Computed values

Crystal	Symmetry	Case	experiment	Method	Remark	VBM depth below vacuum [eV]
Sr₂SbPSe₆	-	two-dimensional (2D) nanosheet	-	MS2	-	6.3
matlockite (PbFCl)	P4/nmm, no. 129	(100) facet, 6.1 Å thin film	-	LDA	-	6.5
CaH2O2	P-3m1	sheet, 1 layer	-	LDA	-	5.0
1T-tin(IV) sulfide	-	two-dimensional (2D) nanosheet, layer number N = 1	SnS2 (P-3m1): ionisation energy 6.44 eV (single crystal, 300 K, slight surface contamination, possible band bending, XPS)	PBEsol+D3(BJ)	-	6.7
galena (PbS)	Fm-3m	(001) surface, 11.8 Å film	PbS (Fm-3m): ionisation energy 5 eV (photoemission threshold)	HSE06@PBE	-	4.6
rock-salt rubidium bromide(110) surface	Fm-3m, no. 225	9.9 Å thin film	-	r²SCAN	-	5.7
ZnBi(001) surface	Pbca, no. 61	8.2 Å thin film	-	r²SCAN	-	4.2
BSbO₄(110) surface	I4₁/amd, no. 141	6.7 Å thin film	-	LDA	-	8.3
W₄SeS₇	-	neutral S monovacancy (V_S) (site 1 of 3) in a sheet, cell size N_atoms = 36	-	PBEsol	doubtful	5.8
WMoSe₄	Pmma, no. 51	two-dimensional (2D) nanosheet, thickness of 2 layers	-	PBE	-	5.0
chalcopyrite ZGP(110) surface	-	7.8 Å thin film	-	PBEsol	-	5.3
InAs	-	(110) film, about 13 Å thick	-	PBE	-	4.9
In₅As₃Sb₂(100) surface	I-4m2, no. 119	6.7 Å thin film	-	PBE+D4	-	4.6
AuAgI₂(11-20) surface	R3m, no. 160	9.1 Å thin film	-	PBE	doubtful: the cells may differ in a second way, such as a distortion that only some of them made, so their differences needn't come from the stated change	5.7
wurtzite gallium(III) arsenide(11-20) surface	P6₃mc, no. 186	6.0 Å thin film	GaAs (F-43m): ionisation energy 5.56 eV	r²SCAN	-	5.6
InGaSb₂(11-20) surface	P3m1, no. 156	6.7 Å thin film	-	PBE+D3	-	4.8
magnesium metasilicate (MgSiO₃)	-	(100) thin film, film thickness ~12 Å, plane indexed on the ordered lattice	-	PBEsol	-	7.7
Ga₂AlAs₃(11-20) surface	P3m1, no. 156	10.1 Å thin film	-	PBE+D3(BJ)	-	5.0
C	-	Li substituting for C in a sheet, 1.39% Li	-	r²SCAN	doubtful	3.9
aluminium oxide (Al₂O₃)	R3m, no. 160	(11-20) facet, 4.5 Å thin film	-	LDA	-	6.7
Sc₃AlN₄(010) surface	C2/m, no. 12	4.6 Å thin film	-	r²SCAN+D3(BJ)	-	3.6
Al₈Te₄SeS₃	-	two-dimensional (2D) nanosheet	-	HSE06@PBE	doubtful	5.4
Li₃Al₂GaO₆(10-10) surface	P31m, no. 157	9.3 Å thin film	-	r²SCAN	-	6.2
β-Si3N4	P63/m	(0001) surface, 4.4 Å film	-	PBE	-	5.8
Janus PtSSe	P3m1	sheet, 2 layers	-	PBE+D3(BJ)	doubtful	5.7
InGaAsSb	P3m1	(11-20) surface, 6.6 Å film	-	PBE+D3	-	4.9
stishovite (silicon dioxide)	-	(110) facet, 5.9 Å thin film	SiO2 (amorphous): ionisation energy 9.4 eV	PBEsol	-	8.2
In2Al2Se3Te3	-	sheet	-	AM05	doubtful	5.2
Hg2Mg3S4Se	R3m	(11-20) surface, 6.2 Å film	-	HSE06	-	6.2
Ga₂AlAs₂Sb(100) surface	Pmn2₁, no. 31	6.2 Å thin film	-	PBEsol	-	5.0
InGaAlAs₃(11-20) surface	P3m1, no. 156	4.1 Å thin film	-	PBEsol	-	5.4
gallium(III) phosphide (GaP)	-	(110) facet, 3.9 Å thin film	ionisation energy 6.01 eV ((110) face)	PBE	-	5.6